HSE06 predicts that Ca₁₁Te₉Cl₄ [R-3m, no. 166] has a calculated band gap of 2.6 eV.

HSE06 predicts that LaTlS₂ [R-3m, no. 166] has a calculated band gap of 2.6 eV.

HSE06 gives Zr5Sn13O36 [P-1] a calculated band gap of 4.2 eV.

HSE06 gives ThNCl (thorium nitride chloride) [P4/nmm, no. 129] a calculated band gap of 3.7 eV. Measurements on it find a band gap of 3.79 eV (UV-vis diffuse reflectance).

DD-r2SCANH with spin-orbit coupling gives BaZr(BO3)2 [R-3] a calculated band gap of 7.8 eV.

DD-r2SCANH with spin-orbit coupling predicts that SrCl2·2H2O [C2/c] has a calculated band gap of 8.7 eV.

HSE06 predicts that ZrSnSe3 [Pnma] has a calculated band gap of 1.2 eV. In experiments on ZrSnSe3 (Pnma), the band gap is 1.0 eV (orthorhombic needle-like phase, single crystal, 300 K, spectroscopic ellipsometry).

HSE06 gives ErCsS₂ [R-3m, no. 166] (remark: 4f levels left out) a calculated band gap of 3.0 eV.

DD-r2SCANH with spin-orbit coupling predicts that TiGe₂N₄ [P-3m1, no. 164] has a calculated band gap of 2.0 eV.

HSE06 gives UOF4 [R3m] a calculated band gap of 4.8 eV.

r²SCAN gives ilmenite-type sodium bismuthate(V) a calculated band gap of 1.7 eV. In experiments on NaBiO3 (R-3), the band gap is 2.6 eV.

HSE06 gives NaCaAcCl6 [P3] a calculated band gap of 6.5 eV.

r²SCAN predicts that GaZr₂ [I4/mcm, no. 140] has a calculated band gap of 0.0 eV. When it is measured, the band gap is 0 eV (C16, a metal, no gap).

HSE06 gives InPS₄ [C2/m, no. 12] a calculated band gap of 2.3 eV. Experiment gives InPS4 (I-4) a band gap of 3.44 eV.

HSE06 predicts that BaNaSb [P-62m, no. 189] has a calculated band gap of 1.4 eV.

r2SCAN+rVV10 gives Tl3VSe4 [I-43m] a calculated band gap of 1.8 eV.

HSE06 gives GaInHgS₄ [I-4, no. 82] a calculated band gap of 2.4 eV. Experiment gives GaInHgS4 (phase not stated) a band gap of 2.3 eV (hexagonal).

r2SCAN+rVV10 gives LuCl₃ (lutetium(III) chloride) [Cmcm, no. 63] a calculated band gap of 4.1 eV.

r2SCAN+rVV10 gives PtPd₂Ac₂Ra [Cmcm, no. 63] a calculated band gap of 0.0 eV.

r2SCAN+rVV10 gives CeBaN₂ [P6₃/mmc, no. 194] a calculated band gap of 0.9 eV.

r²SCAN predicts that SnNi₆Ta [P4/mmm, no. 123] has a calculated band gap of 0.0 eV.

r²SCAN gives SnAu₂U [I4/mmm, no. 139] a calculated band gap of 0.0 eV.

HSE06 predicts that Ag2BrCl [R-3m] has a calculated band gap of 2.1 eV.

r²SCAN gives anti-Ruddlesden-Popper Ca₄P₂O a calculated band gap of 1.6 eV.

HSE06 predicts that Hf₂InCsO₆ [P-1, no. 2] has a calculated band gap of 5.4 eV.

HSE06 predicts that ZrNd₂C₂Se [P6₃/mmc, no. 194] (remark: 4f levels left out) has a calculated band gap of 0.0 eV.

HSE06 with spin-orbit coupling gives TlMgF3 [Pm-3m] a calculated band gap of 5.0 eV.

HSE06 predicts that CsYCdTe3 [Cmcm] has a calculated band gap of 2.2 eV.

HSE06 gives BC₂N [R3m, no. 160] a calculated band gap of 5.0 eV. Experiment gives BC2N (phase not stated) a band gap of 2.0 eV.

HSE06 predicts that TiNF [R-3m] has a calculated band gap of 2.6 eV.

evGW0 gives ordered Mg₀.₈Zn₀.₂O [I4/m, no. 87] a calculated band gap of 6.6 eV.

HSE06 gives Zn2SiO4 [I-42d] a calculated band gap of 4.7 eV. In the lab, Zn2SiO4 (willemite, R-3) shows a band gap of 5.4 eV.